Computed values

[GLLB-SC] WMoSe4 [P-6m2], +2.4% biaxial strain in the (0001) plane, other dimensions held: calculated band gap = 1.06 eV [expt.: Mo0.5W0.5Se2 (monolayer, P63/mmc): optical gap = 1.63 eV (monolayer, 12 K, photoluminescence)]
[DFT-PBE] InAu2Sb3 [Imm2], on the lattice of InGa2Sb3: mean distance to the nearest neighbour = 2.711 Å, mean distance from the Au site to its 4 nearest neighbours = 2.687 Å
[DFT (LDA)] KRbSn2O3 [R-3m], ε_biax = +0.8% in the (0001) plane (remark: doubtful): mean electronic relative permittivity = 5.647
[rVV10] Pb3HgO4 [P4/mmm]: formation energy = -0.91 eV/atom